Computed values

With HSE06, we obtain for Al6N5P (Cm) a calculated band gap of 1.61 eV.
With PBEsol, we obtain for InGaPAs (R3m) (+2.4% biaxial strain in the (0001) plane) an energy relative to the unstrained cell of 10.78 meV/atom and a mean in-plane stress, positive in tension of 3.014 GPa.
With r2SCAN, we obtain for Ti2TaMoSi4 (Pmm2) (remark: doubtful: it relaxed to a cell whose proportions differ from the given one's by over 8%) a density of states within about 0.2 eV of the Fermi level of 0.429 states/eV per atom.
With PBE, we obtain for hexagonal PtPb (biaxially strained by -1% in the (10-10) plane) a volume of 22.8 Å³/atom. As measured, unstrained PtPb (P63/mmc) has a volume of 21.49 Å³/atom (diffraction).
With PBEsol, we obtain for MnFe2CoNi8 (P4/mmm) a calculated band gap of 0.00 eV.
Calculations on CuY3S3TeSe (P-6) with PBE (remark: doubtful: it includes the strain energy of another functional's geometry) yield a formation energy of -1.26 eV/atom.
Calculations on YGaN2 (P3m1) with PET-MAD-S 1.6 (machine-learned potential) yield a volume of 14.9 Å³/atom.
With PBE, we obtain for rocksalt sodium bromide (Fm-3m) (at 6 GPa) a volume of 22.7 Å³/atom. In the lab, NaBr (Fm-3m) at ambient pressure shows a volume of 26.64 Å³/atom (diffraction).
With r²SCAN+SOC, we obtain for SrGaAl2Si (P-3m1) (uniaxial [1-100] strain of +2%) a density of states within about 0.2 eV of the Fermi level of 0.303 states/eV per atom.
With LDA, we obtain for MgCrPBr (Pmm2) (strained +4.5% in shear between [010] and [001]) a net magnetic moment of 1.00 μB/atom.
Calculations on cubic BTO (Pm-3m) (Pmmm prior to relaxation) with PBEsol yield a formation energy of -3.22 eV/atom. As measured, BaTiO3 (P4mm) has a formation enthalpy of -1659.8 kJ/mol, or -3.4405 eV/atom (298 K).
Calculations on Hf3ZrO8 (Cmmm) with PBEsol (remark: doubtful) yield a mean electron effective mass of 0.88 m_e.
Calculations on BaTmCo4O7 (Cc) with PBE+U yield a lattice constant a of 6.314 Å, a lattice constant b of 10.89 Å, a lattice constant c of 10.32 Å and a β of the conventional cell of 90.90 °.
Calculations on ordered PbS0.25Se0.75 (P4/mmm) (uniaxial [001] strain of -3%) with PBEsol (remark: without LO-TO splitting) yield a highest zone-center phonon frequency of 204 cm-1.
Calculations on BST50 (P4mm) (uniaxial [110] strain of +1.6%) with revPBE (remark: doubtful) yield a hole mass (harmonic mean over directions) of 1.169 m_e.
With rev-vdW-DF2, we obtain for boron phosphide (P63/mmc) a formation energy of -0.02 eV/atom. Measurements on BP (phase not stated) find a formation enthalpy of -27.6 kcal/mol, or -0.598 eV/atom (298 K, crystalline, fluorine bomb calorimetry).
Calculations on ZrSiC2 (R3m) with LDA yield a volume of 12.8 Å³/atom.
With PBEsol, we obtain for TaHg2 (Cmmm) a calculated band gap of 0.00 eV.
Calculations on a two-dimensional structure of gallium(II) sulfide (+1.6% uniaxial strain along the shortest lattice vector) with PBEsol yield an electron affinity of 3.81 eV.
Calculations on α-tin (Fd-3m) (biaxially strained by -0.75% in the (001) plane) with GFN1-xTB (tight binding) yield an energy relative to the unstrained cell of 0.716 meV/atom and a mean in-plane stress, positive in tension of -0.441 GPa.
With r2SCAN, we obtain for Sr3HfMn2O9 (P4/mmm) (remark: not the ground state) a volume of 12.1 Å³/atom.
Calculations on CoNiGeSi (P21/m) with MACE-MPA-0 (machine-learned potential) yield a volume of 12.6 Å³/atom.
With r2SCAN, we obtain for SnPbS4 (P3m1) a calculated smallest direct gap of 1.017 eV.
With PBEsol, we obtain for BaPbTi2O6 (Pmm2) (-1.5% biaxial strain in the (001) plane) a volume of 12.7 Å³/atom.